Simulation summary

## Co2HgTi (Fm-3m, no. 225)
PBEsol results
lowest optical phonon frequency at Γ (imaginary shown as negative): 195.4 1/cm

## Hg3MgS3Se (Pm, no. 6)
PBE results
minimum distance from Hg to its nearest neighbors: 2.582 Å
distance from Hg to its farthest first-shell neighbor: 2.677 Å

## HfZrO4 (Pc), -4.5% biaxial strain in the (001) plane
PBEsol results
remark: doubtful
direction-averaged hole mass m_h (harmonic mean): 1.361 m0

## Au2Ba3O6 (I4/mmm, no. 139)
PBEsol results
density of states within about 0.4 eV of the Fermi energy: 0.440 states/eV per atom

## Al2Mo (P-3m1, no. 164)
PBEsol results
cell volume per atom: 15 Å³/atom

## Ga2AlSb3 (P3m1)
r2SCAN results
bulk modulus K: 53 GPa

## Se5Te (C2, no. 5), under biaxial strain of +3% in the (010) plane, other dimensions fixed
PBE+D3(BJ) results
theoretical E_g^dir: 0.238 eV

## wurtzite CdS, +1.5% (0001) biaxial strain
PBE results
remark: without LO-TO splitting
highest-frequency Γ mode without LO–TO splitting: 275 1/cm
expt.: CdS (F-43m): highest zone-centre phonon 246 cm⁻¹ (film, 4.1 nm, 100 K, in situ resonant Raman)

## BiLa2O6Ti (R3, no. 146)
PBE results
ΔE_f: -2.7 eV/atom

## GaAlO3 (Cm), +0.75% biaxial strain in the (001) plane
PBE results
remark: doubtful: it includes the strain energy of another functional's geometry
strain energy per atom: -2.358 meV per atom

## GeO7Sc2Si (Cm, no. 8), -0.8% (001) biaxial strain
r²SCAN+rVV10 results
theoretical bandgap: 5.1 eV

## LiNaNbO6Ta (R3, no. 146)
PBE results
m_e*: 1.20 m0

## CdS3SeZn3 (P3m1, no. 156), +4.5% (0001) biaxial strain
PET-OMat-S (machine-learned potential) results
remark: without LO-TO splitting
highest-frequency Γ mode without LO–TO splitting: 309 1/cm

## AlCu (P4/mmm, no. 123), lattice fixed to that of TiAl
SevenNet-0 (machine-learned potential) results
lowest optical phonon frequency at Γ (imaginary shown as negative): 69.73 1/cm

## CuGaSTe (I2_12_12_1, no. 24), under biaxial strain of -2.4% in the (010) plane, other dimensions fixed
PBEsol results
theoretical bandgap: 0.3 eV

## GaIn3SSe3 (P3m1, no. 156), -0.8% (0001) biaxial strain
PBE+D3(BJ) results
cell volume per atom: 27 Å³/atom